Task: estimate the HSE06 result for CsIn3 (space group I-4m2).
Answer: lattice parameter along the a axis 7.161 angstrom, lattice constant c 16.95 angstrom, ρ 5.472 g/cc, ⟨dNN⟩ 3.196 angstrom, shortest Cs–X distance (X in the first shell) 4.024 angstrom and longest Cs–X distance (X = first-shell neighbor) 4.658 angstrom
Measurements on CsIn3 (I-4m2) find a = 7.047, c = 16.803 Å (diffraction).

Q: What does PBEsol give for CaCdNb4O12 (space group C2/m) (uniaxial strain ∥ [010]: -1.5%) (remark: doubtful)?
A: The reciprocal of the direction-averaged inverse hole effective mass is 1.381 m_e.